Simulation summary

r2SCAN gives La2Ni4Zn3Ge3 (space group P6/mmm) (+2.4% biaxial strain in the (0001) plane) a calculated E_gap of 0.00 eV.

PBEsol gives Hf3Ge3N8 (space group Imm2) (remark: doubtful) an ε_∞ (isotropic average) of 8.904 and a n_∞ (orientational average) of 2.984.

PBE+SOC gives LiAg2Al (space group P4/mmm) (+1.5% biaxial strain in the (001) plane, other dimensions held) a D(E) averaged from about 0.2 eV below to about 0.2 eV above E_F of 0.261 states/eV per atom and an avg. Fermi velocity v_F of 11.86 10⁵ m/s.

PBE gives Ga2 P1 Sb1 (space group P3m1, No. 156) a V/N of 25.3 Å^3/atom.

r2SCAN gives tetragonal perovskite BaTiO3 a V/N of 13.0 Å^3/atom. In the lab, it shows a volume of 12.81 Å³/atom (298 K, diffraction).

PBEsol gives Br3 In6 N1 (space group Fm-3m, No. 225) a V/N of 31.3 Å^3/atom.

PBE predicts that Mn1 O3 Ru1 (space group R3c, No. 161) (-2% biaxial strain in the (0001) plane) has a net magnetic moment μ of 0.60 μB per atom.

LDA gives Ge1 O6 Si2 (space group C2, No. 5) (+1.2% uniaxial strain along [001]) (remark: doubtful) an orientationally averaged effective hole mass (harmonic average) of 3.687 m_e.

PET-OMat-S (machine-learned potential) predicts that Al1 In1 P1 Sb1 (space group Pmm2, No. 25) has a V/N of 28.0 Å^3/atom.

PBE predicts that Ba1 O6 Sr1 Ti2 (space group P4/mmm, No. 123) (+1.2% biaxial strain in the (100) plane) has a calculated E_gap of 1.80 eV. As measured, Ba0.5Sr0.5TiO3 (alloy, Pm-3m) has an optical gap of 3.05 eV (film, spin-coated at 5500 rpm on Si, annealed at 850 C, Tauc plot from reflectance).

r2SCAN gives Cd1 Cs2 O6 S1 Se1 (space group R3m, No. 160) an a-axis lattice constant of 5.760 Å, a cell parameter along the c axis of 21.03 Å, a density of 4.825 g/cm3 and an average nearest-neighbor distance of 1.968 Å.

PET-OMat-S (machine-learned potential) gives Pd2 Pt3 Ru1 Si3 (space group Amm2, No. 38) a lowest zone-centre optic mode frequency (negative when imaginary) of 63.55 cm⁻¹.